* thortveitite-type indium disilicate, (110) surface, 10.5 Å thick film: PBEsol electron affinity 5.2 eV
* HgIn [R-3m]: PBE lattice constant a 3.682 Å, lattice constant c 13.97 Å [experiment: a = 3.576, c = 13.068 Å (diffraction)]